First-principles data

## trigonal In5Al3N4P4 (P3m1), biaxially strained by +3% in the (0001) plane
DFT-LDA results
calculated band gap: 0.00 eV

## beta-quartz SiO2, -3.6% biaxial strain in (11-20), no Poisson relaxation
DFT (PBE) results
calculated lowest direct band-gap energy E_dir: 7.490 eV
measured: unstrained SiO2 (P42/mnm): optical gap 8.75 eV (single crystal, 290 K, optical absorption threshold)